Computed values

NbZrGeO6 (space group P3m1) / MACE-MPA-0 (machine-learned potential) / formation energy: -2.4 eV atom⁻¹
Pb2SSe (space group #166) / PBE / formation energy: -0.6 eV atom⁻¹
Sc3Y2N5 (space group #166) / PET-OMat-S+D3(BJ) (machine-learned potential) / formation energy: -2.0 eV atom⁻¹
strontium aluminum niobate (space group #123) / PBE (remark: doubtful: it includes the strain energy of another functional's geometry) / formation energy: -2.9 eV atom⁻¹
calcium titanium sulfide (space group #99) / PBE / formation energy: -1.4 eV atom⁻¹
GeSi9C2 (space group #6) / PET-OMAD-S (machine-learned potential) / formation energy: 0.1 eV atom⁻¹
GaInCu2O4 (space group #187) / r2SCAN+D4 / formation energy: -1.4 eV atom⁻¹
In9Pb (space group #5) / PBEsol / formation energy: 0.0 eV atom⁻¹
Ti5SiN8 (space group F-43m) / PBEsol (remark: doubtful: it includes the strain energy of another functional's geometry) / formation energy: -1.4 eV atom⁻¹
AlIn3O6 (space group R-3) / MACE-MPA-0 (machine-learned potential) / formation energy: -2.0 eV atom⁻¹
WC-type niobium nitride (space group #187) / PBE / formation energy: -1.1 eV atom⁻¹; vs experiment: NbN (phase not stated): formation enthalpy = -246.7 kJ/mol (298 K)
KTaO3 (space group Pm-3m) / PBEsol (remark: doubtful: it includes the strain energy of another functional's geometry) / formation energy: -2.7 eV atom⁻¹; vs experiment: formation enthalpy = -1408 kJ/mol (perovskite, powder, calorimetry)
V4Ag3LiO12 (space group #8) / PBE+U / formation energy: -1.9 eV atom⁻¹
GaFeDy3S7 (space group #173) / PBE / formation energy: -1.8 eV atom⁻¹
TiPbSr2O6 (space group #87) / PBEsol / formation energy: -2.5 eV atom⁻¹
Al2GaNi2 (space group #156) / MACE-MPA-0 (machine-learned potential) / formation energy: -0.5 eV atom⁻¹
In2Co3Mn3N2 (space group #47) / MACE-MPA-0 (machine-learned potential) / formation energy: -0.2 eV atom⁻¹
NbTaLi8K2O10 (space group #1) / PBE (remark: doubtful: it includes the strain energy of another functional's geometry) / formation energy: -2.3 eV atom⁻¹
Hg3S2Se (space group I-4m2) / r2SCAN+D3(BJ) (remark: doubtful: it includes the strain energy of another functional's geometry) / formation energy: -0.3 eV atom⁻¹
6R-CaSi2 (space group R-3m) / LDA / formation energy: -0.5 eV atom⁻¹; vs experiment: formation enthalpy = -113.4 kJ/mol (6-layer polytype, powder, 298 K, Knudsen effusion mass spectrometry and microbalance)
Zr2BaCaO6 (space group #38) / r2SCAN (remark: doubtful: it includes the strain energy of another functional's geometry) / formation energy: -3.6 eV atom⁻¹
WSSe (space group #156) / PBEsol (remark: doubtful: it includes the strain energy of another functional's geometry) / formation energy: -0.7 eV atom⁻¹
Ta2MoN3 (space group P-6) / PBEsol / formation energy: -1.0 eV atom⁻¹
ScLuCsCAs (space group #99) / PBEsol / formation energy: -0.4 eV atom⁻¹